According to DFT-LDA, hexagonal HfMnGaC [P-6m2, #187] (moments aligned ferromagnetically) (remark: doubtful) has an average volume per atom of 12.8 A^3/atom.

At the PET-OMAD-S (machine-learned potential) level, monoclinic In$_3$GaP$_3$Sb [Cm, #8] (+1.5% uniaxial strain parallel to [010]) shows an average volume per atom of 26.1 A^3/atom.

At the rev-vdW-DF2 level, Hf5Se9Te [P3m1] shows an average volume per atom of 25.3 A^3/atom.

According to GGA-PBEsol, orthorhombic NbZrB$_2$ [Amm2, #38] has an average volume per atom of 12.2 A^3/atom.

According to MACE-MPA-0 (machine-learned potential), monoclinic PdCo$_2$Sn$_4$ [C2/m, #12] (-0.8% isotropic strain within the (100) plane) has an average volume per atom of 18.7 A^3/atom.

Experiment gives C2H6N10O2 (P-1) at ambient pressure a volume of 8.73 Å³/atom (153 K, diffraction). At the rVV10 level, triclinic C$_2$H$_6$N$_{10}$O$_2$ [P-1, #2] (at a pressure of 3 GPa) shows an average volume per atom of 8.0 A^3/atom.

At the mBEEF level, hexagonal Mo$_4$AlGeC$_2$ [P-6m2, #187] shows an average volume per atom of 13.0 A^3/atom.

At the GGA-PBEsol level, PtCoO$_2$ delafossite (-3% uniaxial strain parallel to [1-100]) shows an average volume per atom of 10.0 A^3/atom.

At the PET-OMat-S (machine-learned potential) level, trigonal V$_6$O [P-31m, #162] shows an average volume per atom of 15.8 A^3/atom.

According to r²SCAN, tetragonal WGa$_2$OF$_5$ [I4mm, #107] has an average volume per atom of 16.8 A^3/atom.

At the HSE level, ThCr2Si2-type NpCo$_2$Si$_2$ (remark: not the ground state) shows an average volume per atom of 14.5 A^3/atom.

According to MACE-MPA-0 (machine-learned potential), tetragonal strontium aluminum niobate [P4/mmm, #123] (P4/mmm-ordered, unlike-pair fraction 33%) has an average volume per atom of 12.5 A^3/atom.

According to r²SCAN, tetragonal CoNi$_2$Cd [P4/mmm, #123] has an average volume per atom of 12.8 A^3/atom.

According to GGA-PBEsol, hexagonal NaSnSb [P6$_3$mc, #186] has an average volume per atom of 30.9 A^3/atom.

According to GGA-PBEsol, monoclinic AuInGeSe$_2$S$_2$ [C2, #5] (-1.6% uniaxial strain parallel to [100]) has an average volume per atom of 23.5 A^3/atom.

Measurements on ZrTe (P-6m2) find a volume of 23.63 Å³/atom (diffraction). According to r²SCAN, ZrTe [Fm-3m] has an average volume per atom of 25.3 A^3/atom.

According to r²SCAN, tetragonal Np$_2$Rh$_2$Sn [P4/mbm, #127] has an average volume per atom of 21.1 A^3/atom.

According to GGA-PBEsol, Li2CaAg2Bi2 [R-3m] has an average volume per atom of 22.3 A^3/atom.

According to GGA-PBEsol, cubic cobalt phosphoselenide [P2$_1$3, #198] has an average volume per atom of 14.0 A^3/atom.

At the PET-OMAD-S (machine-learned potential) level, monoclinic ZrTi$_2$PdSi$_4$ [Pm, #6] (+1.6% isotropic strain within the (010) plane) shows an average volume per atom of 15.5 A^3/atom.

At the HSE level, monoclinic Ti$_3$Si$_5$Ge [C2, #5] (-2.25% uniaxial strain parallel to [100]) shows an average volume per atom of 13.9 A^3/atom.

According to PET-MAD-S 1.6 (machine-learned potential), orthorhombic InAl$_4$P$_2$As$_3$ [Imm2, #44] has an average volume per atom of 22.9 A^3/atom.

According to OFR2, trigonal SrCaAu$_2$Ga$_2$ [P-3m1, #164] (-2% uniaxial strain parallel to [0001]) has an average volume per atom of 22.3 A^3/atom.

At the GGA-PBEsol level, tetragonal Ti$_6$VCrMn$_8$ [I4/mmm, #139] shows an average volume per atom of 12.3 A^3/atom.